Calculated properties

cadmium selenide (CdSe) in Cmc2_1, No. 36 | PBEsol | volume: 28 Å³/atom; vs measured: CdSe (P63mc): volume 28.05 Å³/atom (diffraction)
tetragonal hafnium dihydride | PBEsol | density: 11.79 g/cm³ | mean distance to the nearest neighbour: 2.030 Å | lattice constant a: 3.466 Å | lattice constant c: 4.232 Å | mean distance from the Hf site to its 8 nearest neighbours: 2.030 Å; vs measured: density 11.4 g/cm³, a = 4.882 Å (tetragonal, 298 K, face-centred tetragonal cell)
ScPt2In in Fm-3m | PBEsol | bulk modulus: 162 GPa
LiPt2 in Fd-3m, No. 227 | r²SCAN | electron-phonon coupling constant λ: 0.406 | electrons' mean free path at 300 K: 8.695 nm